Task: estimate the LDA result for Ti3In in I4/mmm, No. 139.
Answer: volume 16.9 A^3/atom

Experimentally, unstrained Ta2Co (I4/mcm) has a volume of 15.49 Å³/atom (diffraction).
Task: estimate the r²SCAN+SOC result for Ta2Co in I4/mcm, No. 140 (-2% equibiaxial strain in (110)).
Answer: volume 15.0 A^3/atom

Q: What does SevenNet-l3i5 (machine-learned potential) give for Hf2ZrCN2 in P3m1 (+3% uniaxial strain along [11-20])?
A: The volume is 12.4 A^3/atom.

Task: estimate the SevenNet-l3i5 (machine-learned potential) result for SmNi2P2 in Fmmm, No. 69 (+3% equibiaxial strain in (001)).
Answer: volume 15.0 A^3/atom

Q: What does SG4 give for KRbNa2ZrTe4 in P2?
A: The volume is 41.9 A^3/atom.

Q: What does GGA-PBEsol give for WMo5 in Cmmm, No. 65?
A: The volume is 15.4 A^3/atom.

Task: estimate the r²SCAN result for InGaS2Te in Cc, No. 9.
Answer: volume 28.9 A^3/atom

Q: What does HSE give for MgNbZn2 in Fm-3m, No. 225?
A: The volume is 16.4 A^3/atom.

Task: estimate the HSE result for TiRh2Al3 in P4/mmm (+1.5% biaxial strain in the (001) plane).
Answer: volume 14.3 A^3/atom

Task: estimate the GGA-PBEsol result for FeNiAs in P-62m, No. 189 (remark: not the ground state).
Answer: volume 11.9 A^3/atom

Q: What does CHGNet 0.3.0 (machine-learned potential) give for SrCd2O3 in Cmmm?
A: The volume is 16.8 A^3/atom.

Q: What does PBEsol+D3(BJ) give for BiSeBr in P21/m, No. 11?
A: The volume is 29.6 A^3/atom.